At the DFT-PBE level, CuAu-ordered GaInSb2 (P-4m2) (remark: doubtful) shows an elastic tensor component C44 of 28.79 GPa, a Hill-averaged Poisson ratio of 0.274, an empirical Vickers hardness estimate of 3.238 GPa, a longitudinal sound velocity vl (polycrystalline) of 3.586 km s⁻¹, a transverse wave speed cT in a polycrystalline solid of 2.002 km s⁻¹ and an elastic Debye temperature θD of 206.4 K.

According to PET-MAD-S 1.6+D3(BJ) (machine-learned potential), Ga4S2SeTe (P3m1) has an elastic tensor component C44 of 9.24 GPa.

Experimentally, InSb (F-43m) has a Poisson's ratio of 0.298 (isotropic average of measured elastic constants), a longitudinal speed of sound of 3.66 km/s (298 K) and a transverse speed of sound of 1.91 km/s (293 K). Experimentally, InSb (sphalerite, F-43m) has a Knoop hardness of 2.2 GPa (25 g load). Experimentally, InSb (zincblende, F-43m) has a Debye temperature of 200 K (from elastic constants). According to DFT (LDA), wurtzite InSb (P63mc) (remark: doubtful) has an elastic tensor component C44 of 17.18 GPa, a Hill-averaged Poisson ratio of 0.308, an empirical Vickers hardness estimate of 3.119 GPa, a longitudinal sound velocity vl (polycrystalline) of 3.561 km s⁻¹, a transverse wave speed cT in a polycrystalline solid of 1.875 km s⁻¹ and an elastic Debye temperature θD of 193.7 K.

At the MACE-MPA-0 (machine-learned potential) level, NiSb3Sc5 (P6_3/mcm) shows an elastic tensor component C44 of 33.10 GPa, a Hill-averaged Poisson ratio of 0.269, a longitudinal sound velocity vl (polycrystalline) of 4.604 km s⁻¹, a transverse wave speed cT in a polycrystalline solid of 2.588 km s⁻¹ and an elastic Debye temperature θD of 309.5 K.

At the PET-OMat-S (machine-learned potential) level, C2SiW (P3m1) shows an elastic tensor component C44 of 46.06 GPa, a Hill-averaged Poisson ratio of 0.347, a longitudinal sound velocity vl (polycrystalline) of 6.170 km s⁻¹, a transverse wave speed cT in a polycrystalline solid of 2.984 km s⁻¹ and an elastic Debye temperature θD of 440.1 K.

According to SevenNet-0 (machine-learned potential), F4LiSc (R-3m) has an elastic tensor component C44 of 34.74 GPa, a Hill-averaged Poisson ratio of 0.312, a longitudinal sound velocity vl (polycrystalline) of 5.474 km s⁻¹, a transverse wave speed cT in a polycrystalline solid of 2.860 km s⁻¹ and an elastic Debye temperature θD of 422.6 K.

At the Stillinger-Weber (force field) level, Hg6S5Se (P-4m2) (on the lattice of Cd6S5Se) shows an elastic tensor component C44 of 28.11 GPa, a Hill-averaged Poisson ratio of 0.346, a longitudinal sound velocity vl (polycrystalline) of 3.537 km s⁻¹, a transverse wave speed cT in a polycrystalline solid of 1.714 km s⁻¹ and an elastic Debye temperature θD of 195.4 K.

According to PET-MAD-S 1.6 (machine-learned potential), InN2Sc (P3m1) has an elastic tensor component C44 of 53.83 GPa, a Hill-averaged Poisson ratio of 0.340, a longitudinal sound velocity vl (polycrystalline) of 6.121 km s⁻¹, a transverse wave speed cT in a polycrystalline solid of 3.013 km s⁻¹ and an elastic Debye temperature θD of 408.7 K.

According to PET-OMat-S (machine-learned potential), KO6Si2Y (P4/mmm) (at 4 GPa) has an elastic tensor component C44 of 212.3 GPa.

According to SevenNet-0 (machine-learned potential), Hf2NbO8Zr (R3m) has an elastic tensor component C44 of 135.0 GPa, a Hill-averaged Poisson ratio of 0.319, a longitudinal sound velocity vl (polycrystalline) of 6.556 km s⁻¹, a transverse wave speed cT in a polycrystalline solid of 3.378 km s⁻¹ and an elastic Debye temperature θD of 507.4 K.

According to PET-OMat-S (machine-learned potential), GaAl5Sb3As3 (P3m1) has an elastic tensor component C44 of 28.98 GPa, a Hill-averaged Poisson ratio of 0.256, an empirical Vickers hardness estimate of 4.833 GPa, a longitudinal sound velocity vl (polycrystalline) of 4.885 km s⁻¹, a transverse wave speed cT in a polycrystalline solid of 2.797 km s⁻¹ and an elastic Debye temperature θD of 308.9 K.

At the PET-OMAD-S (machine-learned potential) level, CInScTa (P6_3mc) shows an elastic tensor component C44 of 72.87 GPa.

At the PET-OMat-S (machine-learned potential) level, GaAl5N3As3 (P3m1) shows an elastic tensor component C44 of 44.98 GPa, a Hill-averaged Poisson ratio of 0.290, an empirical Vickers hardness estimate of 6.814 GPa, a longitudinal sound velocity vl (polycrystalline) of 6.179 km s⁻¹, a transverse wave speed cT in a polycrystalline solid of 3.359 km s⁻¹ and an elastic Debye temperature θD of 439.9 K.

According to MACE-MPA-0 (machine-learned potential), Ti3CN2 (P-3m1) has an elastic tensor component C44 of 204.9 GPa, a Hill-averaged Poisson ratio of 0.216, a longitudinal sound velocity vl (polycrystalline) of 10.06 km s⁻¹, a transverse wave speed cT in a polycrystalline solid of 6.053 km s⁻¹ and an elastic Debye temperature θD of 933.3 K.

At the PET-OMAD-S (machine-learned potential) level, C2NbZr (P4/mmm) shows an elastic tensor component C44 of 123.1 GPa, a Hill-averaged Poisson ratio of 0.242, a longitudinal sound velocity vl (polycrystalline) of 7.867 km s⁻¹, a transverse wave speed cT in a polycrystalline solid of 4.588 km s⁻¹ and an elastic Debye temperature θD of 665.7 K.

According to PET-MAD-S 1.6 (machine-learned potential), YNbCu2Si4 (P4mm) has an elastic tensor component C44 of 103.7 GPa.